First-principles data

Formula & Space group & Case & Theory & Remark & Result & experiment \\
\hline
Zr3Si3N8 & R-3m & - & GGA-PBE & - & density of states N(E) averaged over approximately E_F ± 0.4 eV 0.080 states/eV per atom & - \\
AgLiTcCl6 & R3 & Ni substituting for Li, 1 in 4 & r2SCAN meta-GGA & doubtful: the cells may be in different spin or electronic states, so their differences needn't come from the stated change & density of states N(E) averaged over approximately E_F ± 0.4 eV 0.144 states/eV per atom; spin polarization P close to the Fermi level -49.00 %; net spin magnetisation per cell 3.024 μB; maximum site-projected spin moment 1.977 μB & - \\
Al3Ni & #221 & - & GGA-PBE & - & density of states N(E) averaged over approximately E_F ± 0.4 eV 0.482 states/eV per atom; Hill shear modulus 36.28 GPa; polycrystalline Young's modulus (Hill) 98.20 GPa; alloy formation energy referenced to the Fm-3m phases of nickel and aluminum -217.8 meV atom⁻¹; Hill-averaged Poisson ratio 0.353; longitudinal sound velocity v_l (polycrystalline) 6.260 km/s & Al3Ni (Pnma): Young's modulus 143 GPa \\
4H-BaRuO3 & P63/mmc & - & GGA-PBEsol & doubtful & density of states N(E) averaged over approximately E_F ± 0.4 eV 0.588 states/eV per atom & - \\
θ-TaN & #187 & carbon-on-nitrogen substitution (C_N), site fraction 1/18 & r2SCAN+SOC & doubtful & density of states N(E) averaged over approximately E_F ± 0.4 eV 0.128 states/eV per atom & - \\
SnPtSe4 & #10 & arsenic-on-selenium substitution (As_Se) (next to 1 Pt and 2 Sn), site fraction 1/16 & GGA-PBEsol & - & density of states N(E) averaged over approximately E_F ± 0.4 eV 0.240 states/eV per atom & - \\
TaMoS3Se & P3m1 & - & rev-vdW-DF2 & doubtful & density of states N(E) averaged over approximately E_F ± 0.4 eV 0.347 states/eV per atom & - \\
NaIn & #221 & - & WC & - & density of states N(E) averaged over approximately E_F ± 0.4 eV 0.506 states/eV per atom & - \\
VC & Immm & - & r2SCAN meta-GGA & - & density of states N(E) averaged over approximately E_F ± 0.4 eV 0.520 states/eV per atom & - \\
Sc2AgGeN4 & #187 & - & DFT-LDA & doubtful & density of states N(E) averaged over approximately E_F ± 0.4 eV 0.226 states/eV per atom & - \\
Pt2Ni2GeSi3 & P4mm & Co substituting for Si (next to 4 Ge, 5 Ni and 1 Pt), under -2% of biaxial strain in the (001) plane, 1 in 12 & r2SCAN meta-GGA & - & density of states N(E) averaged over approximately E_F ± 0.4 eV 0.214 states/eV per atom; spin polarization P close to the Fermi level -9.71 %; net spin magnetisation per cell 2.039 μB; maximum site-projected spin moment 1.754 μB & - \\
Pt8Ge3Si5 & Pm & Bi substituting for Ge (next to 2 Ge and 6 Pt), 1 in 6 & optB88-vdW & - & density of states N(E) averaged over approximately E_F ± 0.4 eV 0.303 states/eV per atom & - \\
HfN & #139 & neutral hafnium vacancy (V_Hf), biaxially strained by +0.75% in the (001) plane, cell of 32 atoms & GGA-PBE & - & density of states N(E) averaged over approximately E_F ± 0.4 eV 0.297 states/eV per atom & - \\
ordered YHfZr0.5Ti1.5 & #42 & - & GGA-PBE & - & density of states N(E) averaged over approximately E_F ± 0.4 eV 1.290 states/eV per atom; enthalpy of mixing ΔH_mix from the Pmm2 end members YHfZr2 and YHfTi2 -13.17 meV atom⁻¹ & - \\
CoPtGeSi & #99 & - & GGA-PBEsol & doubtful & density of states N(E) averaged over approximately E_F ± 0.4 eV 0.526 states/eV per atom & - \\
ThCr2Si2 & I4/mmm & - & GGA-PBEsol & - & density of states N(E) averaged over approximately E_F ± 0.4 eV 0.819 states/eV per atom; maximum site-projected spin moment 1.984 μB & ordered moment 1.2 μB (for Cr, give or take 0.15, at 1.5 K, by neutron diffraction, on a powder) \\